Formula & Symmetry & System & Method & Remark & Result & measured \\
\hline
AgAlS2 & P3m1, no. 156 & under biaxial strain of -2.4% in the (11-20) plane & GGA-PBEsol & - & volume 17.4 Å³ per atom & unstrained AgAlS2 (P3m1): volume 18.14 Å³/atom (diffraction) \\
Cd3ZnTeS3 & Pmm2 & - & r2SCAN meta-GGA & - & volume 26.1 Å³ per atom & - \\
Sn4S5Te3 & P3m1 & - & r²SCAN+D3(BJ) & - & theoretical band gap 0.00 eV & - \\
BaCu4P2 & R-3m, no. 166 & - & TM & - & density of states within about 0.2 eV of the Fermi level 0.277 states/eV per atom & - \\
La2O2Te & I4/mmm, no. 139 & - & GGA-PBEsol & without LO-TO splitting & top optical phonon 419 cm⁻¹ & - \\
B2 NiMn & - & +0.8% strain applied along the [110] axis & rSCAN & - & density of states within about 0.2 eV of the Fermi level 0.551 states/eV per atom; mean Fermi velocity 4.102 10⁵ m/s; spin polarisation near the Fermi level -41.95 %; largest spin moment on one atom 3.852 μB & - \\
TiNbGaAl & Pmmm, no. 47 & under biaxial strain of +1% in the (100) plane & r2SCAN meta-GGA & - & longest distance from Al to its first shell of neighbours 2.890 Å; strain normal to the (100) plane -1.528 % & - \\
Cu3AsS4 & P-43m, no. 215 & - & WC & - & density of states within about 0.2 eV of the Fermi level 0.319 states/eV per atom & - \\
CaCdBr2 & R-3m, no. 166 & - & DFT-LDA & - & mean electron mass 0.34 electron masses & - \\
Os3RuSe8 & R-3, no. 148 & - & PET-OMAD-S (machine-learned potential) & - & bulk modulus 156 GPa & - \\
ordered In0.5Ga0.5Se0.5Te0.5 & P3m1, no. 156 & under biaxial strain of -1.5% in the (0001) plane & rVV10 & - & lowest optical phonon at the zone centre (negative if imaginary) 15.75 cm⁻¹ & - \\
ordered AlP0.5Sb0.5 & R3m, no. 160 & - & PET-MAD-S 1.6 (machine-learned potential) & - & mean lattice thermal conductivity at 300 K 21.86 W/(m K); lattice thermal conductivity across the c axis at 300 K 27.19 W/(m K); mean lattice thermal conductivity at 300 K with a single isotope of each element 22.06 W/(m K) & - \\